DFT results

- Co1 In1 Lu2 (Fm-3m): DFT (r2SCAN) magnetic moment per atom 0.00 Bohr magnetons per atom
- Cs4Bi2CdCl12 (R-3m): r²SCAN+rVV10 ΔEf -1.82 eV atom⁻¹
- Fe1 Hg2 O6 W1 (P-1): r²SCAN+U mass per unit volume 10.01 g/cm^3, energy above the lowest-energy combination of other phases 153 meV/atom
- Tl2MgMnO6 (R-3): DFT (r2SCAN) mass per unit volume 8.68 g/cm^3, energy above the lowest-energy combination of other phases 36 meV/atom, E_coh 4.20 eV atom⁻¹
- Cl5 Ni1 Rb3 (C2/m): r²SCAN+U ΔEf -1.79 eV atom⁻¹
- Cu1 N2 P1 (P42/mmc): DFT-PBE magnetic moment per atom 0.00 Bohr magnetons per atom
- FeGa2O4 spinel: r²SCAN+rVV10 (remark: the magnetic order is undecided) magnetic moment per atom 0.00 Bohr magnetons per atom
- Ce1 In1 Rh1 (P-62m): DFT-PBE volume per atom 22.2 A^3/atom
- SrPdTl2 (Cmcm): DFT-PBE volume per atom 26.8 A^3/atom; vs experimental value: volume 25.20 Å³/atom (273 K, diffraction)
- Al1 Br1 Se1 (Pnnm): HSE06+D3 ΔEf -1.08 eV atom⁻¹
- B6 Gd1 Sc1 Ta2 (Amm2): DFT (r2SCAN) bulk elastic modulus 200 GPa
- Cr1 Mn1 Rb1 S2 (I-4m2): DFT (r2SCAN) ΔEf -0.81 eV atom⁻¹
- Cr4 Ge1 S8 (F-43m): DFT (r2SCAN) volume per atom 18.5 A^3/atom
- B1 C2 Na1 (C2): DFT (r2SCAN) magnetic moment per atom 0.00 Bohr magnetons per atom
- fergusonite LaNbO4: DFT (r2SCAN) energy released on reacting with solid Si 1.16 eV per Si atom, first-step silicon uptake by weight of starting material 12.3 %
- DyAuIn (P-62m): DFT-PBE (remark: 4f moments left out) magnetic moment per atom 0.00 Bohr magnetons per atom
- Bi2BrCl (C2/m): r²SCAN+rVV10 mass per unit volume 6.78 g/cm^3, energy above the lowest-energy combination of other phases 105 meV/atom, E_coh 2.54 eV atom⁻¹, density of states at the Fermi energy 0.09 per eV per atom
- Li1 Sc1 Sr1 Te3 (Cmcm): r²SCAN+rVV10 volume per atom 28.3 A^3/atom
- CaCu5-type ThCo5, transition: Curie: PBE linear response θCW (linear response) 1196 K, width of the magnon spectrum calculated by linear response 667 meV, magnon stiffness (linear response) 544 meV Å²
- YGa2Ge2 (R-3m): DFT (r2SCAN) ΔEf -0.43 eV atom⁻¹
- Ni2 O3 (C2/m): DFT (r2SCAN) maximum on-site magnetic moment 1.52 μ_B, saturation magnetization 0.00 T, magnitude of the spin polarization at the Fermi level 0.0 %, energy of the lowest non-ferromagnetic order relative to the ferromagnetic state -17 meV per magnetic atom
- Ni2 O4 Zn1 (Fd-3m): DFT (r2SCAN) magnetic moment per atom 0.29 Bohr magnetons per atom
- RbNaO2 (P63/mmc): DFT (r2SCAN) mass per unit volume 3.48 g/cm^3, energy above the lowest-energy combination of other phases 15 meV/atom, E_coh 3.02 eV atom⁻¹
- Fe1 H2 O2 (P-3m1): r²SCAN+U+rVV10 ΔEf -1.25 eV atom⁻¹; vs experimental value: formation enthalpy -568 kJ/mol (CdI2 type, 298 K)